Calculated properties

Calculations on half-Heusler FeSbTa with HSE06 yield a calculated bandgap energy of 1.6 eV. When FeSbTa (F-43m) is measured, the band gap is 0.53 eV (room-temperature FTIR reflectance).
Calculations on MgIr4Al3 (P4/mmm) with r2SCAN yield a ΔEf of -0.9 eV per atom.
Calculations on ZrNBr (zirconium nitride bromide) (I-4m2, #119) with r²SCAN+rVV10 yield an atomic volume of 21 A^3/atom. In experiments on ZrNBr (Pmmn), the volume is 21.37 Å³/atom (diffraction).
With r2SCAN, we obtain for AlDy₂Si₂ (Immm, #71) (remark: 4f moments left out) a magnetic moment of 0.0 μB/atom.
Calculations on leiteite (zinc metaarsenite) with r2SCAN yield a ΔEf of -1.4 eV per atom.
Calculations on MgIn2Te4 (I-4) with r2SCAN yield a r2SCAN electronic dielectric constant of 7.54.
Calculations on BrIZr (P-3m1, #164) with HSE06 yield a calculated Eg (direct) of 1.42 eV.
With r2SCAN, we obtain for AlGe2Si5 (P-4m2) (no spin) an atomic volume of 21 A^3/atom.
With r2SCAN, we obtain for CaCsO₄Ta (R-3, #148) a D_calc of 4.66 g/cm³ and a cohesive energy of the solid of 6.13 eV per atom.
With Boltzmann equation in PET-OMAD (on a structure that the potential relaxed and DFT didn't), we obtain for GaAlBiSb (R3m) (temperature: 300, grain: 50) a phonon MFP at 50% of cumulative κL at room temperature from the Boltzmann transport equation with an MLIP of 127.1 nm and a mean LTC in 50 nm grains at room temperature from Boltzmann transport calculations using a machine-learned force field of 3.9 W m⁻¹ K⁻¹.
Calculations on As₂Cd₂Na₄O (I4/mmm, #139) with HSE06 yield a magnetic moment of 0.0 μB/atom.
Calculations on BiNbO₄ (bismuth niobate) (C2/c, #15) with HSE06 (remark: without LO-TO splitting) yield a maximum zone-center phonon frequency (no LO-TO splitting) of 775 cm⁻¹. In experiments on BiNbO4 (Pnna), the highest zone-centre phonon is 894 cm⁻¹ (powder, Raman scattering at room temperature).